Simulation summary

Compound; Space group; Case; Functional; Remark; Result; experimental value
Cu₂Ti₃TeP₆O₂₄; R3, rhombohedral; (0001)-plane biaxial strain: +1.5%; r²SCAN; -; theoretical band gap 0.73 eV; -
HfTi₃Si₄; Pm, monoclinic; (001)-plane biaxial strain: +3%; r²SCAN; -; "near-Fermi-level density of states (DOS, window half-width ≈ 0.2 eV) 0.290 states/eV per atom; energy relative to the unstrained structure 23.64 meV per atom; avg. in-plane stress (+ = tension) 8.130 GPa"; -
rock-salt NaCl; -; +2% [001] uniaxial strain; PET-MAD-S 1.6 (machine-learned potential); -; "energy relative to the unstrained structure 1.405 meV per atom; longitudinal stress in uniaxial tension (+) or compression (−) 0.984 GPa"; -
Ge₃Si₃N₈; C2, monoclinic; biaxially strained by +1.6% in the (001) plane, cell otherwise fixed; PBE+D3(BJ); -; theoretical band gap 2.72 eV; -
hexagonal close-packed Re; -; (112̄0)-plane biaxial strain: +2%; EAM (force field); -; "energy relative to the unstrained structure 23.87 meV per atom; avg. in-plane stress (+ = tension) 12.96 GPa"; -
YTaO4; C2/m; -; MACE-MPA-0+D3(BJ) (machine-learned potential); -; min. optical phonon freq. at Γ (imag. as negative) 40.49 1/cm; -
Hf2ZrSnO8; Pmm2; -; rSCAN; -; electron effective mass m* 0.47 mₑ; -
MnS₂; Pa3̄, cubic; -; LAK; -; total magnetic moment per atom 0.33 μB/atom; -
Dy₅Eu₅Ge₆; Amm2, orthorhombic; -; PBE+U; -; formation energy from the elements -0.64 eV/atom; -
Cs₂HgSe₂; Pbam, orthorhombic; -; GGA-PBEsol; -; cell volume per atom 39.9 Å^3/atom; volume = 39.83 Å³/atom (100 K, diffraction)
Al2PAs; R3m; +2.4% biaxial strain in the (0001) plane; GGA-PBE; -; theoretical smallest valence-to-conduction band gap at the same k-point 1.789 eV; -
InGaAlSb3; P1; P1 order with 62% unlike pairs; GGA-PBEsol; -; "volumetric mass density 5.194 g/cm^3; mean nearest-neighbour distance 2.688 Å; a-axis lattice constant 8.865 Å; length of lattice vector b 9.898 Å; lattice parameter c 9.908 Å"; -
LiMnF₃; Pm3̄m, cubic; -; HSEsol; -; total magnetic moment per atom 0.00 μB/atom; -
SnSiO₄; F4̄3m, cubic; -; GGA-PBE; -; cell volume per atom 22.8 Å^3/atom; -
Co7Zn3Ga4; R3; -; GGA-PBE; -; "a-axis lattice constant 10.94 Å; lattice parameter c 5.023 Å"; -
Ga₂AlAs₃; I4̄m2, tetragonal; +3% [110] uniaxial strain; GW (G₀W₀@PBE); -; theoretical band gap 1.21 eV; -
HfGeSi₄N₈; Pm, monoclinic; -; HSE06@PBE; -; theoretical smallest valence-to-conduction band gap at the same k-point 4.255 eV; -
wurtzite CdSe; P6₃mc, hexagonal; -; GGA-PBE; -; "volumetric mass density 5.340 g/cm^3; mean nearest-neighbour distance 2.682 Å; a-axis lattice constant 4.383 Å; lattice parameter c 7.154 Å; ⟨d_NN⟩ (Cd site, 4-fold coordination) 2.684 Å"; density = 5.66 g/cm³ (cadmoselite, wurtzite type, X-ray density), a = 4.3 Å (hexagonal, point group 6mm, single crystal)
WMo₂ReS₈; P3m1, trigonal; (0001)-plane biaxial strain: +1%; PBE+D3(BJ); -; "electron spin polarization in an energy window around E_F 18.60 %; max. atomic spin moment m_s 0.408 Bohr magnetons; energy relative to the unstrained structure 1.523 meV per atom; avg. in-plane stress (+ = tension) 1.936 GPa"; -
Li₄ScNbN₄; P2/m, monoclinic; -; GGA-PBE; -; theoretical smallest valence-to-conduction band gap at the same k-point 1.023 eV; -
CdPtGe2O4; Cm; -; rev-vdW-DF2; -; near-Fermi-level density of states (DOS, window half-width ≈ 0.2 eV) 0.240 states/eV per atom; -
Ag2NiSn; Pmm2; +4.5% biaxial strain in the (001) plane; GGA-PBE; -; "near-Fermi-level density of states (DOS, window half-width ≈ 0.2 eV) 0.484 states/eV per atom; energy relative to the unstrained structure 19.27 meV per atom; avg. in-plane stress (+ = tension) 3.794 GPa"; -
LiPt₂; Fd3̄m, cubic; -; GGA-PBE; doubtful; near-Fermi-level density of states (DOS, window half-width ≈ 0.2 eV) 0.398 states/eV per atom; -
GeSb₂Se₂Te₂; -; atomically thin sheet, uniaxial Δa/a_0 = +2.25%, with a the shortest lattice vector; LDA; -; "energy relative to the unstrained structure 2.662 meV per atom; uniaxial stress as force per unit width (positive for tension) 1.893 N/m"; -
Na₂TaNbO₆; C2, monoclinic; -; HSE06@PBE; -; theoretical band gap 5.88 eV; -
L21 VMn₂Al; -; -; WC; doubtful; theoretical band gap 0.00 eV; -
Cr3MnSi4; R3; -; GGA-PBEsol; -; "a-axis lattice constant 6.443 Å; lattice parameter c 7.825 Å; volumetric mass density 5.724 g/cm^3; mean nearest-neighbour distance 2.293 Å"; -
simple cubic Sn; -; -; r²SCAN; -; cell volume per atom 28.6 Å^3/atom; Sn (I41/amd): volume = 27.06 Å³/atom (298 K, diffraction)
PbTiO2Se; P4mm; -; GGA-PBEsol; without LO-TO splitting; maximum zone-center phonon frequency (no LO-TO splitting) 446 1/cm; -
CaSeO₄; I4₁/a, tetragonal; -; GGA-PBEsol; -; cell volume per atom 12.3 Å^3/atom; -
V₅B₂Si; I4/mcm, tetragonal; -; r²SCAN; -; cell volume per atom 11.1 Å^3/atom; volume = 11.38 Å³/atom (diffraction)
LiMnRhO₄; Imma, orthorhombic; -2% [100] uniaxial strain; PBE+U; -; max. atomic spin moment m_s 3.002 Bohr magnetons; -